According to PET-OMat-S (machine-learned potential), rubidium dichloroiodate (R-3m) has a volume of 36.4 Å³/atom. At the HSE06 level, RbNaAg2Te2 (P-3m1) shows a volume of 30.3 Å³/atom. According to SevenNet-0 (machine-learned potential), SrCaAl4O8 (Pm) has a volume of 11.1 Å³/atom. According to BEEF-vdW, MgAg2SnS4 (I-4) has a volume of 25.0 Å³/atom. According to OFR2, TaPd2Ga (P4/mmm) has a volume of 15.0 Å³/atom. According to LDA, HgZn4S2Se3 (R3m) has a volume of 21.7 Å³/atom. At the WC level, chalcopyrite zinc silicon diphosphide (I-42d) shows a volume of 18.8 Å³/atom. At the PBEsol level, NiCu3In2 (P-3m1) shows a volume of 14.1 Å³/atom. According to PET-OMat-S (machine-learned potential), HfRhPdCu (Pmmm) has a volume of 15.1 Å³/atom. At the r2SCAN level, Mg4TaNbN6 (Cm) (at 2.5 GPa) shows a volume of 12.0 Å³/atom. In the lab, unstrained Mg2Si (Fm-3m) shows a volume of 21.22 Å³/atom (diffraction). According to vdW-DF3-opt2, dimagnesium silicide (Fm-3m) (+2% uniaxial strain along [111]) has a volume of 21.5 Å³/atom. According to HSE06, Pd5Ni (P4/mmm) (remark: doubtful) has a volume of 14.5 Å³/atom.